Hf3ZrN2 (Pm) by r²SCAN -> density 11.68 g/cm³, energy above competing phases 5 meV/atom, cohesive energy 7.09 eV/atom, states at Fermi level 0.40 per eV per atom
barium manganate (Pnma, #62) by HSE -> volume 15.4 Å³ per atom; vs expt.: volume = 15.10 Å³/atom (diffraction)
Na3Ni2SbO6 (C2/m) by r2SCAN+U -> formation energy -1.73 eV per atom
aluminum antimonide by r2SCAN+rVV10 -> volume 29.2 Å³ per atom; vs expt.: volume = 28.86 Å³/atom (diffraction)
double perovskite Ba2MgO6Te by r²SCAN -> density 6.46 g/cm³, energy above competing phases -75 meV/atom, cohesive energy 5.03 eV/atom
HfZr (P-6m2, #187), (10-11) surface plane by LDA -> surface energy 1.90 J/m²
Ba9Ca17O27Pd (P3m1, #156) by r2SCAN0 -> density 4.80 g/cm³, energy above competing phases 124 meV/atom
MoPb27Sn8Te36 (Pmm2, #25) by r2SCAN+rVV10 -> bulk modulus 41 GPa
HfN4Zr3 (Cmmm, #65) by r²SCAN -> magnetic moment 0.00 μB per atom
BeGe2N4Zn (Pc, #7) by HSE -> calculated least direct gap 4.04 eV, calculated band gap with spin-orbit coupling 4.04 eV, density 5.60 g/cm³, energy above competing phases 26 meV/atom
AgBr6GdNa2 (C2, #5) by r2SCAN+rVV10 -> formation energy -1.64 eV per atom
Ba3Hf2O7 (I4/mmm, #139) by HSE -> least vertical distance from the electrons' band to the next, near its edge, in HSE06, up to 5 eV 0.03 eV
CaLaNi2Si2 (P-3m1), (10-12) surface by PET-MAD, on structures that it relaxed and DFT didn't (remark: on (10−12), with the saddle 0.05 eV below the gas) -> barrier to splitting gaseous NH3 by a learned potential, which relaxed the structures 0.00 eV
AgAlHg2Te4 (I-42m, #121), (001) surface plane by r2SCAN+rVV10 -> semilocal electron affinity 4.51 eV, semilocal ionisation energy 5.06 eV
Bi2O5Ti (Cmc21, #36) by r2SCAN+rVV10 -> density 7.54 g/cm³, energy above competing phases 32 meV/atom, cohesive energy 5.13 eV/atom
NaCl-type protactinium monocarbide by r²SCAN -> volume 16.4 Å³ per atom
CuIn2PSe2 (Cc, #9) by HSE -> volume 25.2 Å³ per atom
Mg4Nb2O9 (P-3c1), interstitial Mg by the study of a defect (r2SCAN, against HSE06's band edges) -> defect's formation energy in mid-gap, under the growth that favours it -0.73 eV, interstitial's formation energy in mid-gap, from its element -2.71 eV
Zr3Te2S4 (P3m1) by HSE06+D3 -> density 5.16 g/cm³, energy above competing phases 40 meV/atom
Ga7Mn9 (P4mm, #99), (101) surface plane by r²SCAN -> surface energy 1.20 J/m²
Al4C2SSe (Pc, #7) by r²SCAN -> magnetic moment 0.00 μB per atom
As5Nb3O15 (Pnc2, #30) by r2SCAN+rVV10 -> density 4.80 g/cm³, energy above competing phases 117 meV/atom, cohesive energy 5.33 eV/atom
AgCdInS3 (I-42d, #122), carriers: holes by HSE -> hole mass in HSE06, in the lightest direction 0.71 mₑ, hole mass in HSE06, in the heaviest direction 1.07 mₑ, assured density-of-states mass of the holes in HSE06 0.95 mₑ, complexity factor of the holes in HSE06 1.1, assured complexity factor of the holes in HSE06 1.1, least vertical distance from the holes' band to the next, near its edge, in HSE06 0.06 eV
Mn2Si2Y (I4/mmm, #139) by r²SCAN -> shear modulus 90 GPa, Young's modulus 219 GPa
Na2O4RhZn (P2/c, #13) by HSE (remark: the magnetic order is undecided) -> largest atomic moment 0.59 μB, magnetisation 0.00 T, lead of parallel spins over the best other order -1 meV per magnetic atom
F48N16S15Se (Cm, #8) by HSE06+D3 -> calculated band gap with spin-orbit coupling 4.93 eV, density 2.24 g/cm³, energy above competing phases 498 meV/atom
germanium nitride (P31c, #159) by r²SCAN -> density 5.24 g/cm³, energy above competing phases -155 meV/atom, cohesive energy 4.56 eV/atom; vs expt.: density = 5.25 g/cm³ (α)
wolframite indium tantalate (P2/c, #13) by HSE -> calculated least direct gap 5.49 eV
Ba2Nb15O32 (R-3), (0001) surface by r²SCAN -> adsorption energy of whole H2 in r2SCAN -0.07 eV
NaSn3Te4 (Cmmm, #65), (010) surface plane by r2SCAN+rVV10 -> work function 4.61 eV
B2K2S7 (C2/c, #15) by r2SCAN+rVV10 -> formation energy -0.78 eV per atom
O9Ta3Y (P21, #4) by an optimally tuned hybrid (PBE-based, with a spin-orbit correction) -> calculated excess of the least direct gap over the band gap, by the optimally tuned hybrid 0.16 eV